First-principles data

At the DFT (r2SCAN) level, tetragonal Ca5Mg4Rh4 (I4/m, tetragonal) shows a Drude plasma frequency of 2.99 eV, an rms band velocity at the Fermi level of 4.41 ×10⁵ m/s, a ρ0λ product of 25.6 ×10⁻¹⁶ Ω m², a lowest free-carrier plasma energy of 2.88 eV, a highest plasma frequency ωp in any direction of 3.21 eV and a product of bulk resistivity and mean free path (ρ0λ) along the optimal axis of 21.9 ×10⁻¹⁶ Ω m².
At the DFT (r2SCAN) level, FeRh2Ir5 (I4/mmm) shows a Drude plasma frequency of 4.22 eV, an rms band velocity at the Fermi level of 3.32 ×10⁵ m/s, a ρ0λ product of 10.2 ×10⁻¹⁶ Ω m², a lowest free-carrier plasma energy of 3.90 eV, a highest plasma frequency ωp in any direction of 4.37 eV and a product of bulk resistivity and mean free path (ρ0λ) along the optimal axis of 9.88 ×10⁻¹⁶ Ω m².
According to DFT (r2SCAN), tetragonal Ti2Pd9Bi (P4/mmm, tetragonal) has a Drude plasma frequency of 2.46 eV, an rms band velocity at the Fermi level of 2.87 ×10⁵ m/s, a ρ0λ product of 26.4 ×10⁻¹⁶ Ω m², a lowest free-carrier plasma energy of 1.78 eV, a highest plasma frequency ωp in any direction of 2.74 eV and a product of bulk resistivity and mean free path (ρ0λ) along the optimal axis of 21.5 ×10⁻¹⁶ Ω m².
According to DFT (r2SCAN), tetragonal NbV2Rh3 (P4/mmm, tetragonal) has a Drude plasma frequency of 5.25 eV, an rms band velocity at the Fermi level of 4.59 ×10⁵ m/s, a ρ0λ product of 9.06 ×10⁻¹⁶ Ω m², a lowest free-carrier plasma energy of 3.64 eV, a highest plasma frequency ωp in any direction of 5.90 eV and a product of bulk resistivity and mean free path (ρ0λ) along the optimal axis of 7.20 ×10⁻¹⁶ Ω m².
At the DFT (r2SCAN) level, trigonal MgSc2S3 (P-3m1, trigonal) shows a Drude plasma frequency of 3.16 eV, an rms band velocity at the Fermi level of 4.14 ×10⁵ m/s, a ρ0λ product of 24.1 ×10⁻¹⁶ Ω m², a lowest free-carrier plasma energy of 1.02 eV, a highest plasma frequency ωp in any direction of 3.80 eV and a product of bulk resistivity and mean free path (ρ0λ) along the optimal axis of 16.6 ×10⁻¹⁶ Ω m².
At the DFT (r2SCAN) level, rhombohedral Sc4Hf3TiN8 (R-3m, rhombohedral) shows a Drude plasma frequency of 5.47 eV, an rms band velocity at the Fermi level of 7.11 ×10⁵ m/s, a ρ0λ product of 12.4 ×10⁻¹⁶ Ω m², a lowest free-carrier plasma energy of 5.30 eV, a highest plasma frequency ωp in any direction of 5.55 eV and a product of bulk resistivity and mean free path (ρ0λ) along the optimal axis of 12.2 ×10⁻¹⁶ Ω m².
According to DFT (r2SCAN), orthorhombic Sc7Ru2Se2 (Imm2, orthorhombic) has a Drude plasma frequency of 1.48 eV, an rms band velocity at the Fermi level of 1.50 ×10⁵ m/s, a ρ0λ product of 37.3 ×10⁻¹⁶ Ω m², a lowest free-carrier plasma energy of 1.26 eV, a highest plasma frequency ωp in any direction of 1.66 eV and a product of bulk resistivity and mean free path (ρ0λ) along the optimal axis of 32.4 ×10⁻¹⁶ Ω m².
According to DFT (r2SCAN), monoclinic NiRh6Zn (C2/m, monoclinic) has a Drude plasma frequency of 3.83 eV, an rms band velocity at the Fermi level of 2.97 ×10⁵ m/s, a ρ0λ product of 11.2 ×10⁻¹⁶ Ω m², a lowest free-carrier plasma energy of 3.31 eV, a highest plasma frequency ωp in any direction of 4.09 eV and a product of bulk resistivity and mean free path (ρ0λ) along the optimal axis of 10.4 ×10⁻¹⁶ Ω m².
According to DFT (r2SCAN), monoclinic Y2PtZn2 (C2/m, monoclinic) has a Drude plasma frequency of 3.62 eV, an rms band velocity at the Fermi level of 3.82 ×10⁵ m/s, a ρ0λ product of 15.8 ×10⁻¹⁶ Ω m², a lowest free-carrier plasma energy of 2.63 eV, a highest plasma frequency ωp in any direction of 4.67 eV and a product of bulk resistivity and mean free path (ρ0λ) along the optimal axis of 10.4 ×10⁻¹⁶ Ω m².
At the DFT (r2SCAN) level, monoclinic ScCoP (P21/m, monoclinic) shows a Drude plasma frequency of 1.85 eV, an rms band velocity at the Fermi level of 2.16 ×10⁵ m/s, a ρ0λ product of 35.8 ×10⁻¹⁶ Ω m², a lowest free-carrier plasma energy of 1.17 eV, a highest plasma frequency ωp in any direction of 2.72 eV and a product of bulk resistivity and mean free path (ρ0λ) along the optimal axis of 18.8 ×10⁻¹⁶ Ω m².
According to DFT (r2SCAN), monoclinic Ti4RhPt3 (Pm, monoclinic) has a Drude plasma frequency of 2.88 eV, an rms band velocity at the Fermi level of 2.90 ×10⁵ m/s, a ρ0λ product of 18.2 ×10⁻¹⁶ Ω m², a lowest free-carrier plasma energy of 2.83 eV, a highest plasma frequency ωp in any direction of 2.96 eV and a product of bulk resistivity and mean free path (ρ0λ) along the optimal axis of 17.2 ×10⁻¹⁶ Ω m².
At the DFT (r2SCAN) level, orthorhombic Rh2PtBi4 (Fdd2, orthorhombic) shows a Drude plasma frequency of 2.54 eV, an rms band velocity at the Fermi level of 2.90 ×10⁵ m/s, a ρ0λ product of 25.5 ×10⁻¹⁶ Ω m², a lowest free-carrier plasma energy of 2.52 eV, a highest plasma frequency ωp in any direction of 2.57 eV and a product of bulk resistivity and mean free path (ρ0λ) along the optimal axis of 24.7 ×10⁻¹⁶ Ω m².
At the r2SCAN+rVV10 level, BaPtBi2 (Cmmm) shows a Drude plasma frequency of 2.73 eV, an rms band velocity at the Fermi level of 7.84 ×10⁵ m/s, a ρ0λ product of 54.4 ×10⁻¹⁶ Ω m², a lowest free-carrier plasma energy of 2.34 eV, a highest plasma frequency ωp in any direction of 3.31 eV and a product of bulk resistivity and mean free path (ρ0λ) along the optimal axis of 37.8 ×10⁻¹⁶ Ω m².
According to DFT (r2SCAN), orthorhombic ZrRuZn2 (Pmmn, orthorhombic) has a Drude plasma frequency of 4.01 eV, an rms band velocity at the Fermi level of 4.17 ×10⁵ m/s, a ρ0λ product of 13.9 ×10⁻¹⁶ Ω m², a lowest free-carrier plasma energy of 3.51 eV, a highest plasma frequency ωp in any direction of 4.64 eV and a product of bulk resistivity and mean free path (ρ0λ) along the optimal axis of 10.7 ×10⁻¹⁶ Ω m².
At the DFT (r2SCAN) level, cubic VCrMnRu (F-43m, cubic) shows a Drude plasma frequency of 1.56 eV, an rms band velocity at the Fermi level of 2.58 ×10⁵ m/s, a ρ0λ product of 58.5 ×10⁻¹⁶ Ω m² and a degree of transport spin polarisation of 12 %.
At the DFT (r2SCAN) level, tetragonal Sr2Ag5Ga3 (P-4m2, tetragonal) shows a Drude plasma frequency of 4.41 eV, an rms band velocity at the Fermi level of 7.71 ×10⁵ m/s, a ρ0λ product of 20.5 ×10⁻¹⁶ Ω m², a lowest free-carrier plasma energy of 3.16 eV, a highest plasma frequency ωp in any direction of 4.91 eV and a product of bulk resistivity and mean free path (ρ0λ) along the optimal axis of 16.7 ×10⁻¹⁶ Ω m².
At the DFT (r2SCAN) level, cubic ZrRhPdGa (F-43m, cubic) shows a Drude plasma frequency of 4.23 eV, an rms band velocity at the Fermi level of 4.05 ×10⁵ m/s and a ρ0λ product of 11.9 ×10⁻¹⁶ Ω m².
At the r2SCAN+rVV10 level, Au2Bi3 (P21/m) shows a Drude plasma frequency of 5.17 eV, an rms band velocity at the Fermi level of 8.25 ×10⁵ m/s, a ρ0λ product of 15.9 ×10⁻¹⁶ Ω m², a lowest free-carrier plasma energy of 3.91 eV, a highest plasma frequency ωp in any direction of 5.79 eV and a product of bulk resistivity and mean free path (ρ0λ) along the optimal axis of 13.1 ×10⁻¹⁶ Ω m².
At the DFT (r2SCAN) level, rhombohedral YScS2 (R-3m, rhombohedral) shows a Drude plasma frequency of 6.16 eV, an rms band velocity at the Fermi level of 7.57 ×10⁵ m/s, a ρ0λ product of 10.4 ×10⁻¹⁶ Ω m², a lowest free-carrier plasma energy of 6.14 eV, a highest plasma frequency ωp in any direction of 6.18 eV and a product of bulk resistivity and mean free path (ρ0λ) along the optimal axis of 10.2 ×10⁻¹⁶ Ω m².
According to DFT (r2SCAN), rhombohedral SrPtZn2 (R3m, rhombohedral) has a Drude plasma frequency of 5.30 eV, an rms band velocity at the Fermi level of 7.21 ×10⁵ m/s, a ρ0λ product of 14.1 ×10⁻¹⁶ Ω m², a lowest free-carrier plasma energy of 3.15 eV, a highest plasma frequency ωp in any direction of 6.10 eV and a product of bulk resistivity and mean free path (ρ0λ) along the optimal axis of 11.3 ×10⁻¹⁶ Ω m².
According to r2SCAN+rVV10, TaSe3 (P21/m) has a Drude plasma frequency of 4.86 eV, an rms band velocity at the Fermi level of 9.09 ×10⁵ m/s, a ρ0λ product of 21.1 ×10⁻¹⁶ Ω m², a lowest free-carrier plasma energy of 1.18 eV, a highest plasma frequency ωp in any direction of 7.67 eV and a product of bulk resistivity and mean free path (ρ0λ) along the optimal axis of 10.1 ×10⁻¹⁶ Ω m².
According to DFT (r2SCAN), tetragonal Ba9In4N (I4/m, tetragonal) has a Drude plasma frequency of 1.41 eV, an rms band velocity at the Fermi level of 2.03 ×10⁵ m/s, a ρ0λ product of 57.0 ×10⁻¹⁶ Ω m², a lowest free-carrier plasma energy of 1.39 eV, a highest plasma frequency ωp in any direction of 1.46 eV and a product of bulk resistivity and mean free path (ρ0λ) along the optimal axis of 48.0 ×10⁻¹⁶ Ω m².
According to DFT (r2SCAN), tetragonal NdCr2Si2 (I4/mmm, tetragonal) has a Drude plasma frequency of 3.03 eV, an rms band velocity at the Fermi level of 3.76 ×10⁵ m/s, a ρ0λ product of 21.8 ×10⁻¹⁶ Ω m², a lowest free-carrier plasma energy of 2.60 eV, a highest plasma frequency ωp in any direction of 3.22 eV and a product of bulk resistivity and mean free path (ρ0λ) along the optimal axis of 20.0 ×10⁻¹⁶ Ω m².
When BaNi2As2 (I4/mmm) is measured, the plasma energy is 4.33 eV (single crystal, in the basal plane, 300 K, reflectance). At the DFT (r2SCAN) level, tetragonal BaNi2As2 shows a Drude plasma frequency of 4.55 eV, an rms band velocity at the Fermi level of 4.78 ×10⁵ m/s, a ρ0λ product of 11.7 ×10⁻¹⁶ Ω m², a lowest free-carrier plasma energy of 2.64 eV, a highest plasma frequency ωp in any direction of 5.25 eV and a product of bulk resistivity and mean free path (ρ0λ) along the optimal axis of 8.95 ×10⁻¹⁶ Ω m².